DFT results

| Crystal | Space group | Case | experiment | Theory | Remark | Result |
|---|---|---|---|---|---|---|
| 4H-Si | P63/mmc | - | Si (Fd-3m): volume = 20.02 Å³/atom (300 K, diffraction) | PET-OMat-S (machine-learned potential) | - | mean atomic volume 20.4 A^3/atom |
| HfO$_{5}$SeZr | Pm, #6 | -1% uniaxial strain along [010] | - | HSE06+D3 | - | computed minimum direct band gap 1.876 eV; E$_{strain}$ 1.314 meV/atom; σ (uniaxial, tension positive) -3.028 GPa |
| hcp lanthanum | - | - | La (dhcp, P63/mmc): Young's modulus = 36.6 GPa (300 K); La (α, P63/mmc): shear modulus = 14.3 GPa (298 K) | SevenNet-l3i5 (machine-learned potential) | - | VRH shear modulus G 5.63 GPa; E$_{Hill}$ 15.85 GPa; C$_{11}$ 36.64 GPa; C$_{12}$ 22.59 GPa; C$_{13}$ 24.90 GPa; C$_{33}$ 38.51 GPa |
| CuPd$_{9}$Sn$_{2}$ | P4/mmm, #123 | +2% uniaxial strain along [110] | - | PET-OMat-S (machine-learned potential) | - | E$_{strain}$ 1.798 meV/atom; σ (uniaxial, tension positive) 1.772 GPa |
| CsPbCO$_{3}$H | P$\bar{6}$m2, #187 | at 4.5 GPa | - | r2SCAN | - | electron effective mass 0.16 mₑ |
| CrMn$_{2}$Te$_{6}$ | C2/m, #12 | - | - | LDA | - | density of states within about 0.2 eV of the Fermi energy 0.458 states/eV per atom; near-E$_{F}$ spin polarization 24.09 %; largest atomic spin magnetic moment 3.042 Bohr magnetons |
| Pb5MgSe3S3 | P4/mmm | - | - | r2SCAN | without LO-TO splitting | highest Γ-point phonon frequency 261 1/cm |
| AsB$_{7}$N$_{3}$P$_{3}$ | Imm2, #44 | +2.4% uniaxial strain along [001] | - | r2SCAN | - | E$_{strain}$ 6.766 meV/atom; σ (uniaxial, tension positive) 9.988 GPa |
| ordered In$_{0.5}$Ga$_{0.5}$Sb | P4/mmm, #123 | +1% uniaxial strain along [110] | - | r2SCAN | doubtful: the k-mesh, or the interpolation on it, may be too coarse | unit-cell edge length c 5.948 Å; ⟨d$_{NN}$⟩ 2.954 Å; shortest center-to-vertex distance in the Sb coordination polyhedron 2.954 Å; mean ε$_{trans}$ -0.183 % |
| Ag2CdSiSeTe3 | Cm | P1 order with 50% unlike pairs | - | PBEsol | doubtful: the differences between the cells may be largely numerical noise or rounding | total energy minus that of the Cm configuration in which 50% of pairs are unlike 0.108 meV/atom |
| TaF$_{5}$ (tantalum pentafluoride) | P4/n, #85 | - | TaF5 (C2/m): volume = 14.23 Å³/atom (diffraction) | rev-vdW-DF2 | - | mean atomic volume 13.8 A^3/atom |
| CdHgSeTe | P3m1, #156 | - | - | WC | doubtful: it includes the strain energy of another functional's geometry | E$_{form}$ -0.29 eV/atom |
| C$_{6}$H$_{10}$S$_{6}$ | C2, #5 | at 6 GPa | - | rVV10 | - | mean atomic volume 10.4 A^3/atom |
| CrSe (chromium(II) selenide) | P6$_{3}$/mmc, #194 | - | - | LDA | doubtful | mean Fermi velocity ⟨v$_{F}$⟩ 3.352 10⁵ m/s |
| AsBGa$_{4}$N$_{4}$ | R3m, #160 | - | - | r2SCAN+rVV10 | - | mean atomic volume 12.5 A^3/atom |
| Pt3TeSe3S2 | Cm | - | - | PBEsol | - | density of states within about 0.2 eV of the Fermi energy 0.213 states/eV per atom |
| CeNi | Cmcm, #63 | - | - | r2SCAN | - | density of states within about 0.2 eV of the Fermi energy 2.035 states/eV per atom; mean Fermi velocity ⟨v$_{F}$⟩ 1.659 10⁵ m/s |
| Mg$_{6}$Se$_{8}$Ti | Fm$\bar{3}$m, #225 | - | - | HSE06 | - | E$_{form}$ -1.36 eV/atom |
| SrCaY4O8 | F-43m | -2.4% biaxial strain in the (001) plane | - | PBEsol | - | hole conductivity effective mass (directional harmonic mean) 1.490 mₑ; E$_{strain}$ 8.123 meV/atom; avg. in-plane stress (+ = tension) -3.364 GPa |
| Co$_{3}$Cu$_{2}$Ni | Amm2, #38 | - | - | AM05 | - | magnetization M 0.91 Bohr magnetons per atom |
| AgAuAl | Cmcm | - | - | r2SCAN | - | density of states within about 0.4 eV of the Fermi energy 0.231 states/eV per atom; energy relative to the ordered Fmm2 structure -17.04 meV/atom |
| Rb2AgRuF6 | Fm-3m | - | - | PBEsol | - | mean atomic volume 16.4 A^3/atom |
| In$_{3}$Pt$_{4}$Y$_{2}$ | P$\bar{3}$m1, #164 | - | - | r2SCAN | - | density of states within about 0.2 eV of the Fermi energy 0.443 states/eV per atom |
| ZrO$_{2}$ (zirconium dioxide) | Pca2$_{1}$, #29 | - | ZrO2 (phase not stated): band gap = 5.8 eV (gate oxide) | r2SCAN | - | computed band gap 4.38 eV |